Simulation summary

| compound | space group | theory | result | measured |
|---|---|---|---|---|
| Ca2MoO4 | Pbca, No. 61 | r2SCAN+U | volume 13.2 Å³/atom | - |
| WP2Se7 | P2_1, No. 4 | r2SCAN+rVV10 | calculated least direct gap 1.40 eV | - |
| MnCoB2 | Amm2, No. 38 | DFT-r2SCAN | largest atomic moment 2.56 μB; magnetisation 1.24 T; size of the spin polarisation at Fermi level 26 %; lead of parallel spins over the best other order 42.7 meV per magnetic atom | Co0.5Mn0.5B (alloy, Pnma): saturation moment per atom = 0.4245 μB (VSM) |
| VPd5 | I4_1/amd, No. 141 | DFT-r2SCAN | calculated band gap 0.00 eV | - |
| In4C4PH12ClF12 | F-43m, No. 216 | DFT-r2SCAN | net moment 0.00 μB/atom | - |
| W3RhP2 | Pmmn, No. 59 | r2SCAN+rVV10 | density 13.60 g/cm³; energy above competing phases 49 meV/atom; cohesive energy 6.73 eV/atom; states at Fermi level 0.40 per eV per atom | - |
| Al3RhO6 | P2_1/c, No. 14 | DFT-HSE06 | calculated band gap 3.68 eV | - |
| AgGa2As | P1, No. 1 | r2SCAN+rVV10 | energy of formation -0.19 eV/atom | - |